GdPt [Pnma] was studied in r2SCAN, where its largest site-resolved magnetic moment equals 7.08 μB, its net magnetization equals 1.88 T, its magnitude of the spin polarization at the Fermi level equals 9 % and its E(lowest non-FM order) − E(FM) equals 4 meV per magnetic atom. As measured, it has a net moment of 3.35 μB/atom (at 4.2 K, from the spontaneous magnetisation).

Within r2SCAN, PbReO3 [R-3c] is found to have a largest site-resolved magnetic moment of 1.23 μB, a net magnetization of 0.00 T and an E(lowest non-FM order) − E(FM) of -408 meV per magnetic atom.

Within PBE, tetragonal MnRhAs [P4/nmm, #129] is found to have a largest site-resolved magnetic moment of 3.36 μB, a net magnetization of 0.84 T, a magnitude of the spin polarization at the Fermi level of 28 % and an E(lowest non-FM order) − E(FM) of 31 meV per magnetic atom. Measurements on MnRhAs (P-62m) find an ordered moment of 3.55 μB (for Mn, roughly, at 6 K, by neutron diffraction).

Within r2SCAN, orthorhombic Lu2CuMnO5 [Pmn2_1, #31] is found to have a largest site-resolved magnetic moment of 3.13 μB, a net magnetization of 0.00 T and an E(lowest non-FM order) − E(FM) of -56 meV per magnetic atom.

Cr2VWO8 [Imm2] was studied in r²SCAN+U, where its largest site-resolved magnetic moment equals 2.40 μB, its net magnetization equals 0.66 T and its E(lowest non-FM order) − E(FM) equals 10.2 meV per magnetic atom.

U2WC3 [P63/mmc] was studied in r2SCAN, where its largest site-resolved magnetic moment equals 1.02 μB, its net magnetization equals 0.00 T, its magnitude of the spin polarization at the Fermi level equals 0.0 % and its E(lowest non-FM order) − E(FM) equals -45 meV per magnetic atom.

tetragonal MnRhIr [I4mm, #107] was studied in r2SCAN, where its largest site-resolved magnetic moment equals 3.51 μB, its net magnetization equals 0.00 T, its magnitude of the spin polarization at the Fermi level equals 0.0 % and its E(lowest non-FM order) − E(FM) equals -214 meV per magnetic atom.

hexagonal TcMnAs [P-62m, #189] was studied in r2SCAN, where its largest site-resolved magnetic moment equals 3.83 μB, its net magnetization equals 1.02 T, its magnitude of the spin polarization at the Fermi level equals 75 % and its E(lowest non-FM order) − E(FM) equals 49 meV per magnetic atom.

monoclinic MnTcO4 [P2_1/c, #14] was studied in r2SCAN, where its largest site-resolved magnetic moment equals 2.43 μB, its net magnetization equals 0.00 T and its E(lowest non-FM order) − E(FM) equals -112 meV per magnetic atom.

Within PBE, trigonal GdTa3O9 [P321, #150] is found to have a largest site-resolved magnetic moment of 6.81 μB, a net magnetization of 0.45 T and an E(lowest non-FM order) − E(FM) of 0.0 meV per magnetic atom.

Within r²SCAN+U+rVV10, tetragonal BaYCo2O5 [P4/mmm, #123] is found to have a largest site-resolved magnetic moment of 2.22 μB, a net magnetization of 0.00 T, a magnitude of the spin polarization at the Fermi level of 0.0 % and an E(lowest non-FM order) − E(FM) of -30 meV per magnetic atom.

Sr2NiRhO6 [Fm-3m] was studied in r²SCAN+U, where its largest site-resolved magnetic moment equals 1.70 μB, its net magnetization equals 0.00 T and its E(lowest non-FM order) − E(FM) equals -3 meV per magnetic atom.